When a neutral Ti vacancy defect (site 1 of 2) in hexagonal Ti3FePd12 (#187) (48-atom cell) is calculated with PBEsol, the average outward breathing displacement of the defect's nearest neighbours is 0.011 Å and the maximum host-atom displacement Δr_max is 0.042 Å.

When Pb replacing Ta in Ta2GaC MAX phase (1 in 16) is calculated with optB86b-vdW, the density of states within about 0.4 eV of the Fermi energy is 0.383 states/eV per atom.

We ran PBEsol on Sr replacing K (14-fold site) in monoclinic K3Sb2 (#15) (1 in 18) (remark: doubtful: the average over energy may be far from the value at the Fermi level itself, and can even change the other way) and found that its density of states within about 0.4 eV of the Fermi energy is 0.618 states/eV per atom.

We ran SCAN on the (010) surface of Bi4S5Se (C2/m) (8.1 Å film) and found that its conduction band minimum below the vacuum level is 4.63 eV.

When Zn2Si2AsP3 (C2) is calculated with HSE06, the ΔH_mix relative to ZnSiP2 (I-42d) and ZnSiAs2 (I-42d) is 4.265 meV/atom.

When cubic W4AlSe8 (#216) is calculated with r2SCAN+D3(BJ)+SOC (remark: doubtful: it includes the strain energy of another functional's geometry), the ΔEf is -0.56 eV per atom.

We ran rev-vdW-DF2 on a nanosheet of rhombohedral Bi3Te4 (#166) (1 layer) and found that its work function is 4.47 eV.

When monoclinic Mg2CdHgZn2Te6 (#5) is calculated with r2SCAN, the harmonic mean of the directional hole effective masses is 0.287 m₀ and the ΔH_mix relative to MgHgZnTe3 (Imm2) and MgCdZnTe3 (Imm2) is 0.356 meV/atom.

We ran TASK on a nanosheet of monoclinic ThBrCl (#11) (1 layer) and found that its density of states within about 0.2 eV of the Fermi energy is 0.417 states/eV per atom.

We ran PBEsol on the (001) surface of Ti3CuGa3 (C2/m) (13.4 Å film) and found that its work function is 4.26 eV.

We ran PBEsol on trigonal Ba2In6Sn (#164) (remark: without LO-TO splitting) and found that its ω_max(Γ) is 139 1/cm.

When Pt substituting for Ag (12-fold site) in Ag3Cu4 (I4/mmm) (1 in 15) is calculated with mBEEF, the density of states within about 0.4 eV of the Fermi energy is 0.277 states/eV per atom.

When neutral antisite Au on the Ga sublattice (site 1 of 3) in tetragonal Ni4AuGa3 (#123) (32-atom cell) is calculated with MS-PBEl, the density of states within about 0.4 eV of the Fermi energy is 0.481 states/eV per atom.

We ran r2SCAN+rVV10+SOC on Pd substituting for Cu in Pt5Cu2Ga (Pbam) (1 in 8) and found that its density of states within about 0.4 eV of the Fermi energy is 0.640 states/eV per atom.

When tetragonal Co4Ru3Ni (#115) is calculated with HSE12s (remark: doubtful: the run may have ended in a false, metastable or unconverged electronic or spin state), the magnetic moment is 1.44 μB/atom.

We ran PET-OMat-S (machine-learned potential) on tetragonal TaCuZn2 (#99) and found that its atomic volume is 14.7 Å^3/atom.

We ran PBEsol on rhombohedral La7YGe3Se5 (#160) and found that its ΔEf is -1.62 eV per atom.

When Ta replacing Ti in monoclinic ordered Zr0.5Ti0.5SiO4 (#8) (1 in 4) is calculated with PBEsol, the net spin magnetic moment per cell is 1 μ_B and the largest local spin magnetic moment μ_spin is 0.286 μ_B.

We ran PET-MAD-S 1.6 (machine-learned potential) on the (110) tetragonal LaYAuZn surface (#99) (5.1 Å film) and found that its surface formation energy is 0.92 J m⁻².

We ran MS0 on neutral antisite Ta on the W sublattice (8-fold site) in tetragonal TaW2Mo (#99) (32-atom cell) and found that its density of states within about 0.4 eV of the Fermi energy is 0.442 states/eV per atom.

When the (100) tetragonal LaFeIrSi2 surface (#119) (10.2 Å film) is calculated with r2SCAN (remark: doubtful), the work function is 3.80 eV.

We ran HSE06 on a neutral La vacancy defect in a sheet of LaHI2 (64-atom cell) and found that its computed largest gap near EF is 1.898 eV, its computed energy gap between occupied and unoccupied states is 1.508 eV and its net spin magnetic moment per cell is 3 μ_B.

When CrRh3 (Pm-3m) is calculated with OFR2, the magnetic moment is 0.36 μB/atom.

We ran OFR2 on cubic PtZn7 (#225) and found that its ΔEf is -0.15 eV per atom.

When a neutral Bi vacancy defect in tetragonal Ba5Sn2Bi (#140) (32-atom cell) is calculated with PBEsol, the density of states within about 0.4 eV of the Fermi energy is 0.699 states/eV per atom.

We ran PET-OMat-S (machine-learned potential) on a neutral In vacancy (site 1 of 2) in YSc2In3N6 (P4/mmm) (48-atom cell, from the pure elements) and found that its ΔEf is 3.76 eV.

We ran PBEsol on Pt3Ga (I4/mcm) and found that its atomic volume is 14.7 Å^3/atom. Experiment gives Pt3Ga (P4/mbm) a volume of 14.76 Å³/atom (diffraction).

We ran HSE06 on orthorhombic MnFe2Ga (#71) and found that its density of states within about 0.2 eV of the Fermi energy is 0.347 states/eV per atom, its spin polarisation near the Fermi level is -38.80 % and its largest local spin magnetic moment μ_spin is 3.811 μ_B.

When Ta3V5Mo4Os4 (P-43m) is calculated with PBEsol, the ΔEf is -0.30 eV per atom.

When cubic UCu5 (#216) is calculated with BEEF-vdW, the density of states within about 0.4 eV of the Fermi energy is 2.346 states/eV per atom.

We ran r2SCAN on tetragonal Fe4PtNi3 (#123) and found that its density of states within about 0.4 eV of the Fermi energy is 0.636 states/eV per atom, its spin polarisation near the Fermi level is -56.38 % and its largest local spin magnetic moment μ_spin is 3.040 μ_B.

When a (110) film of Co5Pt4 (about 11 Å thick ({100} on the underlying cubic axes), with Fe for the outermost Co) is calculated with r2SCAN, the density of states within about 0.2 eV of the Fermi energy is 0.756 states/eV per atom, the spin polarisation near the Fermi level is -61.20 % and the largest local spin magnetic moment μ_spin is 3.264 μ_B.